crystal & symmetry & method & remark & result & lab value \\
\hline
triclinic yttrium zirconium ruthenium oxide (Y$_{16}$ZrRu$_{15}$O$_{48}$) & No. 2 & r²SCAN & the magnetic order is undecided & maximum magnetic moment on an individual atom 0.62 μB; μ_0M_s 0.18 T; absolute DOS spin polarization at E$_F$ 100 %; min(E$_{non}$-FM) − E$_{FM}$ 2 meV per magnetic atom & - \\
Ni2Mo3Se4 & P-1 & r²SCAN & the magnetic order is undecided & maximum magnetic moment on an individual atom 1.01 μB; μ_0M_s 0.16 T; absolute DOS spin polarization at E$_F$ 36 %; min(E$_{non}$-FM) − E$_{FM}$ 1 meV per magnetic atom & - \\
tetragonal lanthanum manganese carbide (LaMnC) & No. 134 & r2SCAN+rVV10 & - & maximum magnetic moment on an individual atom 2.99 μB; μ_0M_s 0.00 T; absolute DOS spin polarization at E$_F$ 0.00 %; min(E$_{non}$-FM) − E$_{FM}$ -24 meV per magnetic atom & - \\
cubic titanium gallium oxide (Ti$_3$GaO) & No. 221 & r²SCAN & - & maximum magnetic moment on an individual atom 0.56 μB; μ_0M_s 0.47 T; absolute DOS spin polarization at E$_F$ 21 %; min(E$_{non}$-FM) − E$_{FM}$ 7 meV per magnetic atom & - \\
NbCd8Zn7Si16P32 & I-4 & r²SCAN & - & maximum magnetic moment on an individual atom 1.24 μB; μ_0M_s 0.03 T & - \\
triclinic copper vanadium molybdenum oxide (Cu$_{15}$VMo$_8$O$_{32}$) & No. 1 & r²SCAN & the magnetic order is undecided & maximum magnetic moment on an individual atom 1.36 μB; μ_0M_s 0.03 T; min(E$_{non}$-FM) − E$_{FM}$ 0.0 meV per magnetic atom & - \\
orthorhombic titanium indium nitride (Ti$_4$InN) & No. 63 & r²SCAN & - & maximum magnetic moment on an individual atom 0.39 μB; μ_0M_s 0.04 T; absolute DOS spin polarization at E$_F$ 1 % & - \\
hexagonal manganese silicide (Mn$_5$Si$_3$) & No. 193 & GGA-PBEsol & the magnetic order is undecided & maximum magnetic moment on an individual atom 1.79 μB; μ_0M_s 0.00 T; absolute DOS spin polarization at E$_F$ 0.00 %; min(E$_{non}$-FM) − E$_{FM}$ -12 meV per magnetic atom & ordered moment 2.3 μB (for Mn, the largest of the sites' moments) \\
GdAsO4 & I41/a & r²SCAN & - & maximum magnetic moment on an individual atom 6.89 μB; μ_0M_s 0.00 T; min(E$_{non}$-FM) − E$_{FM}$ -1 meV per magnetic atom & - \\
orthorhombic LiFeGeO$_4$ & No. 74 & HSE & - & maximum magnetic moment on an individual atom 4.05 μB; μ_0M_s 0.82 T & - \\
tetragonal Zr$_2$Cd$_3$ intermetallic & No. 139 & r²SCAN & the magnetic order is undecided & maximum magnetic moment on an individual atom 0.51 μB; μ_0M_s 0.16 T; absolute DOS spin polarization at E$_F$ 20 %; min(E$_{non}$-FM) − E$_{FM}$ 1 meV per magnetic atom & - \\
MnNi3Ga & C2/m & r²SCAN & - & maximum magnetic moment on an individual atom 3.55 μB; μ_0M_s 0.99 T; absolute DOS spin polarization at E$_F$ 23 %; min(E$_{non}$-FM) − E$_{FM}$ 22 meV per magnetic atom & - \\
trigonal hafnium tantalum carbide (HfTaC) & No. 156 & r²SCAN & the magnetic order is undecided & maximum magnetic moment on an individual atom 0.06 μB; μ_0M_s 0.09 T; absolute DOS spin polarization at E$_F$ 26 % & - \\
monoclinic palladium gold scandium sulfide (PdAu$_8$Sc$_7$S$_{16}$) & No. 12 & r2SCANh & - & maximum magnetic moment on an individual atom 0.42 μB; μ_0M_s 0.00 T; min(E$_{non}$-FM) − E$_{FM}$ -4 meV per magnetic atom & - \\
GdMg & P4/mmm & r²SCAN & - & maximum magnetic moment on an individual atom 7.53 μB; μ_0M_s 0.00 T; absolute DOS spin polarization at E$_F$ 0.00 %; min(E$_{non}$-FM) − E$_{FM}$ -11 meV per magnetic atom & GdMg (Pm-3m): net moment 2.5 μB/atom (roughly, the net moment of a canted state, at a low temperature, by magnetisation measurements) \\
tetragonal Zr$_4$CoAg intermetallic & No. 123 & r²SCAN & the magnetic order is undecided & maximum magnetic moment on an individual atom 1.54 μB; μ_0M_s 0.00 T; absolute DOS spin polarization at E$_F$ 0.00 %; min(E$_{non}$-FM) − E$_{FM}$ -3 meV per magnetic atom & - \\
tetragonal Sc$_5$In$_6$ intermetallic & No. 123 & GGA-PBEsol & the magnetic order is undecided & maximum magnetic moment on an individual atom 0.27 μB; μ_0M_s 0.01 T; absolute DOS spin polarization at E$_F$ 3 %; min(E$_{non}$-FM) − E$_{FM}$ -3 meV per magnetic atom & - \\
orthorhombic Mg$_{32}$CrPt$_{16}$Sn$_{15}$ intermetallic & No. 42 & r²SCAN & - & maximum magnetic moment on an individual atom 3.65 μB; μ_0M_s 0.04 T; absolute DOS spin polarization at E$_F$ 1 %; min(E$_{non}$-FM) − E$_{FM}$ 4 meV per magnetic atom & - \\
monoclinic Mn$_2$Pd$_3$Sn intermetallic & No. 12 & r²SCAN & the magnetic order is undecided & maximum magnetic moment on an individual atom 4.19 μB; μ_0M_s 0.00 T; absolute DOS spin polarization at E$_F$ 0.00 %; min(E$_{non}$-FM) − E$_{FM}$ -25 meV per magnetic atom & - \\
tetragonal Mn$_2$Ni intermetallic & No. 139 & r²SCAN & - & maximum magnetic moment on an individual atom 3.73 μB; μ_0M_s 0.00 T; absolute DOS spin polarization at E$_F$ 0.00 %; min(E$_{non}$-FM) − E$_{FM}$ -137 meV per magnetic atom & - \\
gamma′-Ni$_3$Ga & - & r²SCAN & - & maximum magnetic moment on an individual atom 0.38 μB; μ_0M_s 0.25 T; absolute DOS spin polarization at E$_F$ 59 %; min(E$_{non}$-FM) − E$_{FM}$ 29 meV per magnetic atom & Ni3Ga (Pm-3m): saturation moment per atom 0.122 μB (doped with 1 at.% Fe; printed per Fe atom, magnetization) \\
monoclinic silver chromium oxide (AgCr$_3$O$_8$) & No. 12 & r2SCAN+rVV10 & - & maximum magnetic moment on an individual atom 2.24 μB; μ_0M_s 0.00 T; min(E$_{non}$-FM) − E$_{FM}$ -9 meV per magnetic atom & - \\
hexagonal scandium hafnium tantalum nitride (Sc$_2$HfTaN$_4$) & No. 187 & r²SCAN & the magnetic order is undecided & maximum magnetic moment on an individual atom 0.13 μB; μ_0M_s 0.07 T; absolute DOS spin polarization at E$_F$ 42 % & - \\
hexagonal GdMgAu intermetallic & No. 189 & r²SCAN & the magnetic order is undecided & maximum magnetic moment on an individual atom 7.23 μB; μ_0M_s 1.31 T; absolute DOS spin polarization at E$_F$ 3 %; min(E$_{non}$-FM) − E$_{FM}$ -3 meV per magnetic atom & - \\
Y4CoTe & P21/m & r2SCAN+rVV10 & - & maximum magnetic moment on an individual atom 1.38 μB; μ_0M_s 0.00 T; absolute DOS spin polarization at E$_F$ 0.00 %; min(E$_{non}$-FM) − E$_{FM}$ -19 meV per magnetic atom & - \\
trigonal calcium iridium oxide (CaIr$_2$O$_6$) & No. 162 & r²SCAN & the magnetic order is undecided & maximum magnetic moment on an individual atom 0.73 μB; μ_0M_s 0.00 T & - \\
monoclinic barium vanadium sulfide (Ba$_2$VS$_4$) & No. 11 & r2SCAN+rVV10 & the magnetic order is undecided & maximum magnetic moment on an individual atom 0.85 μB; μ_0M_s 0.06 T & - \\
triclinic barium nickel tin fluoride (Ba$_8$Ni$_7$SnF$_{32}$) & No. 1 & r2SCAN+U & the magnetic order is undecided & maximum magnetic moment on an individual atom 1.74 μB; μ_0M_s 0.03 T; min(E$_{non}$-FM) − E$_{FM}$ -23 meV per magnetic atom & - \\
orthorhombic NiPt$_3$Ga intermetallic & No. 63 & r²SCAN & - & maximum magnetic moment on an individual atom 0.87 μB; μ_0M_s 0.20 T; absolute DOS spin polarization at E$_F$ 34 %; min(E$_{non}$-FM) − E$_{FM}$ 10 meV per magnetic atom & - \\
monoclinic V$_{16}$Se$_{15}$Br & No. 8 & r²SCAN & - & maximum magnetic moment on an individual atom 2.46 μB; μ_0M_s 0.00 T; min(E$_{non}$-FM) − E$_{FM}$ -211 meV per magnetic atom & - \\
monoclinic scandium molybdenum oxide (ScMoO$_2$) & No. 15 & r2SCAN+U+rVV10 & - & maximum magnetic moment on an individual atom 2.10 μB; μ_0M_s 0.00 T; min(E$_{non}$-FM) − E$_{FM}$ -576 meV per magnetic atom & - \\
Zn16Ge8Si7BN32 & P1 & r2SCANh & the magnetic order is undecided & maximum magnetic moment on an individual atom 0.29 μB; μ_0M_s 0.02 T & - \\